ordered SnSe0.75S0.25 (Pm), start: r²SCAN; G0W0 from r²SCAN; min. E_g^dir (G0W0, r2SCAN start) 1.74 eV; direct QP gap minus fundamental QP gap (G_0W_0 from r2SCAN) 0.39 eV; vs expt.: SnSe0.75S0.25 (alloy, Pnma): band gap = 0.94 eV (300 K)
Sc2InN (P63/mmc); DFT (r2SCAN); calculated energy gap 0.00 eV
antifluorite Li2Se (Fm-3m); HSE06 with spin-orbit coupling; ΔE_g (smallest vertical gap minus band gap, HSE06 with SOC) 0.56 eV; SOC-induced band gap narrowing (HSE06) 0.14 eV
SnCdAg2S4 (Pm), interstitial H (H_i); the study of a defect in HSE06 (with r²SCAN+rVV10's lattice and size correction); HSE06 defect formation energy of interstitial hydrogen in the +1 charge state (Fermi level at the VBM, H2 gas reservoir) 0.02 eV
Zn2RaO3 (Immm); DFT (r2SCAN); theoretical density 8.10 g/cm3; decomposition energy (negative if stable) 32 meV atom⁻¹; atomisation energy per atom 4.08 eV per atom
AlTi2Ge3 (Amm2); DFT (r2SCAN); V/N 15.9 A^3/atom
ordered SiTe0.0625S1.9375 (C2); B3LYP; enthalpy of formation -0.67 eV per atom
GdNiSb2 (P4/nmm), (001) surface; DFT (r2SCAN); surface energy per unit area 0.80 J m-2
Ti4ScN6 (Cmcm), (1 3 0) surface plane; the study of adsorption in HSE06 (starting from r²SCAN's structures); HSE06 ΔE_ads(H) -0.63 eV
Ca7SnSb2O2 (I4mm), no spin; DFT (r2SCAN); V/N 24.7 A^3/atom
Mg3N2 (Pmma); r²SCAN+rVV10; enthalpy of formation -0.86 eV per atom; vs expt.: Mg3N2 (Ia-3): formation enthalpy = -460.7 kJ/mol (298 K)
ordered MgTe0.25Se0.75 (R3m); QSGW; QSGW direct band gap 3.92 eV
Hf4GaC2 (Cmcm), interstitial C; DFT (r2SCAN); binding energy of a single interstitial C atom -0.57 eV; effective volume of one added carbon atom 5.1 Å^3; ΔM_tot of the cell on adding one C atom 0.00 Bohr magnetons
Al3Hf5C (P63/mcm); DFT (r2SCAN); compression modulus 125 GPa
TaScGe (P4/nmm); r²SCAN+rVV10; site magnetic moment (max.) 0.25 Bohr magnetons; saturation magnetization 0.12 T; abs((N_↑ − N_↓)/(N_↑ + N_↓)) at E_F 23 %; FM stabilisation energy against the most favourable competing order 7 meV per magnetic atom
PtB (R-3m), interstitial S (S_i); DFT (r2SCAN); effective volume of one added sulfur atom 27.9 Å^3; ΔM_tot of the cell on adding one S atom 0.00 Bohr magnetons
ZnBaGeSe4 (Ama2); hybrid DFT (HSE06); calculated energy gap 2.49 eV; vs expt.: band gap = 2.46 eV (powder)
monoclinic perovskite ScBiO3, (1 1 1) surface plane; HSE06, as a correction to r²SCAN; E_vac − E_C (HSE06) 2.01 eV; HSE06 ionization potential 6.01 eV
SnIn2ZnSb4 (I-42m), (2 1 3) surface plane; r²SCAN+rVV10 (remark: may be polar); surface energy per unit area 0.71 J m-2
GaBaF5 (P212121); r²SCAN+rVV10; enthalpy of formation -3.58 eV per atom
AuY3 (Pnma); DFT-PBEsol; magnetic moment per atom 0.00 μB/atom
TiK2O3 (Pnma); r²SCAN+rVV10; V/N 17.9 A^3/atom
MoSc2O6 (P321); DFT (r2SCAN); enthalpy of formation -3.07 eV per atom
Ga5CuO8 (F-43m), interstitial Fe (Fe_i); DFT (r2SCAN); effective volume of one added iron atom 17.5 Å^3; ΔM_tot of the cell on adding one Fe atom 4 Bohr magnetons